Computed values

With rSCAN, we obtain for VSnSe4 in No. 164 (spins ferromagnetic) a magnetic moment of 0.18 μB per atom. Calculations on Li2ScAsS4 in No. 12 with r2SCAN yield a volume of 17.9 Å³ per atom. With LDA, we obtain for AgCuIn in No. 156 a formation energy of 0.07 eV per atom. Calculations on TiGeO4 in Cmmm with PBE (remark: without LO-TO splitting) yield a highest zone-center phonon of 772 cm⁻¹. With optB86b-vdW, we obtain for Hf2CN in No. 6 (remark: doubtful: it includes the strain energy of another functional's geometry) a formation energy of -1.59 eV per atom. Calculations on quartz-type GeO2 (+0.75% uniaxial strain along [1-100]) with PBEsol yield a lattice constant a of 5.013 Å, a lattice constant c of 5.684 Å, a density of 4.234 g/cm³, a mean distance to the nearest neighbour of 1.752 Å, a shortest distance from Ge to its first shell of neighbours of 1.752 Å and a longest distance from Ge to its first shell of neighbours of 1.758 Å. Experiment gives unstrained GeO2 (alpha-quartz type, P3221) a = 4.987, c = 5.652 Å (300 K, diffraction). Experiment gives unstrained GeO2 (α-quartz type, P3121) a density of 4.228 g/cm³ (298 K). Calculations on HfNbNO3 in No. 4 with r2SCAN (remark: doubtful) yield a hole mass (harmonic mean over directions) of 1.569 m_e. With WC, we obtain for K2AgSb in No. 63 an electron effective mass of 0.42 electron masses.